Calculated properties

Li2GaAlGe2 [R3m, no. 160] (+3.6% shear strain between [11-20] and [0001]) was studied in GGA-PBE, where its strain energy E_s equals 3.123 meV atom⁻¹ and its shear stress component equals 1.504 GPa.
Within Stillinger-Weber (force field), Zn3S2Se [P3m1, no. 156] (+3.6% biaxial strain in the (0001) plane) is found to have a strain energy E_s of 22.03 meV atom⁻¹ and a mean in-plane stress σ_∥ (positive = tensile) of 4.721 GPa.
Within LDA, MgTiS3 [P1, no. 1] (+1.5% shear strain between [100] and [010]) is found to have a strain energy E_s of 0.421 meV atom⁻¹ and a shear stress component of 0.491 GPa.
Within LDA, ferroelectric lithium niobate is found to have a relative energy E_rel (reference: R-3c structure) of -25.14 meV atom⁻¹.
Within r²SCAN, AlBN2 [P-4m2, no. 115] (-3.6% biaxial strain in the (001) plane, other dimensions held) is found to have a calculated bandgap of 3.84 eV.
Within HSE06@PBE, SnGeSi2O8 [Pm, no. 6] (-2% biaxial strain in the (001) plane) is found to have a calculated bandgap of 4.49 eV.
Within GGA-PBE, HgMnS2 [Cm, no. 8] is found to have a mean atomic volume of 23.9 A^3/atom.
A two-dimensional crystal of Al2SeS was studied in HSE, where its calculated minimum direct energy gap equals 2.805 eV.
Within LDA, Ge3Si [P-6m2, no. 187] (-1% uniaxial strain along [0001]) is found to have a strain energy E_s of 1.178 meV atom⁻¹ and an applied uniaxial stress (σ > 0 for tension) of -1.790 GPa.
Within r²SCAN, Ti3V3GaGe [R3, no. 146] (remark: doubtful: it includes the strain energy of another functional's geometry) is found to have a formation energy from the elements of -0.30 eV/atom.
Within rVV10, MoVP2 [Imm2] (on the lattice of NbVP2) is found to have a mean density of states in a window of roughly ±0.2 eV centred on E_F of 0.608 states/eV per atom and an average v_F of 3.229 10⁵ m/s.
Within GGA-PBEsol, GeSn2N4 [Pm, no. 6] (remark: doubtful) is found to have a hole effective mass (harmonic mean over directions) of 1.925 m0.
L10 CoPt [P4/mmm, no. 123] (at 1.5 GPa) was studied in GGA-PBEsol, where its a equals 2.653 Å, its lattice parameter c equals 3.649 Å, its D_calc equals 16.43 g/cm3, its avg. NN distance r_NN equals 2.617 Å, its shortest Pt nearest-neighbour distance equals 2.617 Å and its maximum first-shell bond length around platinum equals 2.653 Å. Measurements on CoPt (P4/mmm) at ambient pressure find a = 2.691, c = 3.684 Å (diffraction). Measurements on CoPt (phase not stated) at ambient pressure find a density of 15.7 g/cm³ (X-ray density).
SnSe2O6 [Pa-3, no. 205] (-0.75% uniaxial strain along [001]) was studied in r²SCAN, where its strain energy E_s equals 0.139 meV atom⁻¹ and its applied uniaxial stress (σ > 0 for tension) equals -0.270 GPa.
AuSn4 [Ccce, no. 68] (+2.4% uniaxial strain along [001]) was studied in LDA, where its mean density of states in a window of roughly ±0.2 eV centred on E_F equals 0.444 states/eV per atom and its applied uniaxial stress (σ > 0 for tension) equals 1.677 GPa.
SbVSe4 [P-6m2, no. 187] (spins alternating (0001) planes) was studied in PBE+D3(BJ), where its net spin moment equals 0.00 μB per atom.